DFT results

Ge1 H2 Rb1 (C2) by DFT-r2SCAN => volume 24.8 Å³/atom
ordered InP0.25As0.25Sb0.5 (P3m1) by DFT-HSE06 => volume 30.9 Å³/atom
silicon carbide (Amm2) by MS1 => volume 11.1 Å³/atom; vs lab value: SiC (R3m): volume = 10.34 Å³/atom (diffraction)
B1 In1 Sb6 Y4 (Cm) by DFT-PBEsol => volume 31.5 Å³/atom
sodium bismuth hafnium oxide NaBiHf2O6 (Imm2) by DFT-PBEsol => volume 13.1 Å³/atom
CdZnSn2As4 (I-4), at 6 GPa by MACE-MPA-0 (machine-learned potential) => volume 25.5 Å³/atom
ordered Sr0.5Ca0.5TiO3 (R3) by MACE-MPA-0 (machine-learned potential) => volume 13.0 Å³/atom
tetragonal cuprous sulfide by DFT-PBEsol => volume 14.1 Å³/atom; vs lab value: volume = 15.02 Å³/atom (diffraction)
B1 Ga2 In1 P4 (Pm) by DFT-r2SCAN => volume 19.2 Å³/atom
beta-rubidium silanide by N12 => volume 18.3 Å³/atom
Be2SnSiAs4 (I-4), +0.8% biaxial strain in the (110) plane by vdW-DF-cx => volume 20.9 Å³/atom
Cd1 Mg1 S1 Se2 Zn1 (C2) by DFT-r2SCAN => volume 24.7 Å³/atom
germanium(IV) sulfide (P3121) by HISS => volume 22.9 Å³/atom; vs lab value: GeS2 (I-42d): volume = 22.88 Å³/atom (diffraction)
Rh2Al2Sn intermetallic (P-3m1) by MS-PBEl => volume 16.8 Å³/atom
MgCo intermetallic (P4/mmm) by HSEsol => volume 15.0 Å³/atom; vs lab value: MgCo (Fd-3m): volume = 15.57 Å³/atom (diffraction)
Hg3 S1 Se2 (P31m) by DFT-r2SCAN => volume 28.4 Å³/atom
Ti3WPd2 (Cmmm) by DFT-r2SCAN => volume 15.6 Å³/atom
P1 Sc4 Se3 (Pm-3m), under biaxial strain of +1% in the (111) plane by PET-OMAD-S (machine-learned potential) => volume 19.4 Å³/atom
calcium thiogallate (Cccm) by PET-MAD-S 1.6 (machine-learned potential) => volume 22.2 Å³/atom; vs lab value: CaGa2S4 (P21/c): volume = 22.55 Å³/atom (270 K, diffraction)
NbCu (P4/mmm) by DFT-r2SCAN => volume 14.8 Å³/atom
ordered In0.8Ga0.2As0.2Sb0.8 (Imm2), at 1.5 GPa by PBE0 => volume 31.4 Å³/atom
InGa3P3As (R3m), -1% biaxial strain in the (0001) plane by DFT-PBEsol => volume 21.7 Å³/atom
rubidium sodium silver oxide RbNa2AgO2 (Pnnm) by DFT-HSE06 => volume 19.2 Å³/atom
CuAg intermetallic (Pmmn) by mBEEF => volume 14.5 Å³/atom